DFT results

Q: What does HSE06@PBE give for Hf₂SSe₃ (P3̄m1, trigonal) (ordered, space group P3̄m1, 12% unlike pairs)?
A: The computed band gap is 1.02 eV.
Measurements on Hf2SSe3 (alloy, P-3m1) find a band gap of 1.35 eV (300 K, optical absorption edge).

Task: estimate the PBE+D3(BJ) result for 1T-SnSSe (+0.5% biaxial strain parallel to (0001)).
Answer: volume 24.2 Å^3/atom

Q: What does LDA give for Pb₂Si (Imm2, orthorhombic) (under 4 GPa pressure)?
A: The volume is 28.4 Å^3/atom.

Q: What does revTPSS give for HfWCSi (R3m, rhombohedral)?
A: The formation energy from the elements is -0.40 eV atom⁻¹.

Q: What does PET-MAD-S 1.6+D3(BJ) (machine-learned potential) give for In3GaSe4 (Pm) (remark: without LO-TO splitting)?
A: The highest phonon wavenumber at q = 0 (without LO–TO splitting) is 261 cm⁻¹.

Q: What does PET-OMat-S (machine-learned potential) give for RbAu₄Tl₆ (P6̄m2, hexagonal)?
A: The Hill shear modulus is 6.31 GPa, the Young's modulus E in the Hill approximation is 17.82 GPa, the c11 is 43.53 GPa, the c12 is 33.49 GPa, the c13 is 28.67 GPa and the c33 is 37.47 GPa.

Task: estimate the PBEsol result for 3C-silicon carbide (+0.5% biaxial strain parallel to (001)) (remark: without LO-TO splitting).
Answer: highest phonon wavenumber at q = 0 (without LO–TO splitting) 781 cm⁻¹
As measured, unstrained SiC (3C (zinc blende), F-43m) has a highest zone-centre phonon of 797.5 cm⁻¹ (292 K, FTIR reflectance).

Task: estimate the PBEsol result for TiTa₂NbN₄ (P2/m, monoclinic).
Answer: mass per unit volume 11.35 g/cm^3, mean nearest-neighbour (NN) spacing 2.155 angstrom, lattice parameter a 5.302 angstrom, lattice constant b 3.066 angstrom, c lattice constant 5.330 angstrom and angle between the a and c axes of the conventional cell 109.4 degrees

Task: estimate the PBE result for Co (cobalt) (Im3̄m, cubic).
Answer: volume 11.1 Å^3/atom
In the lab, Co (Fm-3m) shows a volume of 11.17 Å³/atom (diffraction).

Q: What does HSE06@PBE give for HgZn5S4Se2 (Cm)?
A: The computed lowest direct bandgap is 1.835 eV.

Q: What does PBE give for Ta₂Nb₂MoC₅ (R3̄m, rhombohedral) ((0001)-plane biaxial strain: +3%, cell clamped out of plane)?
A: The density of electronic states g(E) within roughly 0.2 eV on either side of the Fermi level is 0.456 states/eV per atom, the strain energy is 42.68 meV per atom and the average in-plane normal stress (+ tensile, − compressive) is 19.32 GPa.

Q: What does MACE-MPA-0 (machine-learned potential) give for Hf₂Mo₂CN (Cmmm, orthorhombic) ((010)-plane biaxial strain: +3%, cell clamped out of plane)?
A: The strain energy is 41.51 meV per atom and the average in-plane normal stress (+ tensile, − compressive) is 14.62 GPa.